According to AM05, N2 Nb3 Ti1 [Imm2, no. 44] has a calculated band gap of 0.00 eV. At the LDA level, cubic perovskite KNiF3 [Pm-3m] shows a calculated band gap of 1.14 eV. In experiments on it, the band gap is 6.2 eV (cubic perovskite, approximate value). At the PBE0@PBE level, In2 O3 [Pbcn, no. 60] (+1% (001) biaxial strain) shows a calculated band gap of 3.06 eV. When unstrained In2 O3 (cubic bixbyite, Ia-3) is measured, the band gap is 2.9 eV (indirect). At the PBE level, Co1 Fe2 Ni1 [P4/mmm, no. 123] (-1.5% (001) biaxial strain) shows a calculated band gap of 0.00 eV. According to HSE06, ZrPtS2Se2 [P3m1] (+0.75% shear strain between [0001] and [1-100]) has a calculated band gap of 0.52 eV. According to r2SCAN, Pb2SnZrO6 [Fm-3m] has a calculated band gap of 3.03 eV. According to HSE06@PBE, Ga2 In1 P3 [I4̄m2, no. 119] (+6.75% shear deformation between [100] and [001]) has a calculated band gap of 1.57 eV. At the vdW-DF-C09 level, As2 Ta1 [I4/mmm, no. 139] (lattice fixed to that of WAs₂) shows a calculated band gap of 0.00 eV. According to revPBE, Hg2 La1 [P6/mmm, no. 191] (-3% (0001) biaxial strain) has a calculated band gap of 0.00 eV. At the PBE0 level, Ge3Si [P3m1] (+1.2% biaxial strain in the (0001) plane) shows a calculated band gap of 1.08 eV. According to PBE, KTaS3 [Pm-3m] has a calculated band gap of 0.00 eV. According to GW (G0W0@PBEsol), Mg1 O4 Zn3 [P3m1, no. 156] (-0.8% (0001) biaxial strain) has a calculated band gap of 2.55 eV. When Mg0.25Zn0.75O (alloy, wurtzite, P63mc) is measured, the band gap is 3.8 eV (film, 300 K, optical absorption). At the HSE03 level, Cu1 K1 N2 Te1 [P4̄m2, no. 115] shows a calculated band gap of 0.00 eV. At the PBEsol level, Be1 Mn1 V1 [Ama2, no. 40] (+0.5% (001) biaxial strain) shows a calculated band gap of 0.00 eV. According to HSE06, La1 Mg1 O4 Y1 [I4mm, no. 107] (lattice fixed to that of MgLaScO₄) has a calculated band gap of 4.29 eV. According to GW (G0W0@LDA), HfZrO4 [P-4m2] (+1% biaxial strain in the (001) plane) has a calculated band gap of 5.89 eV.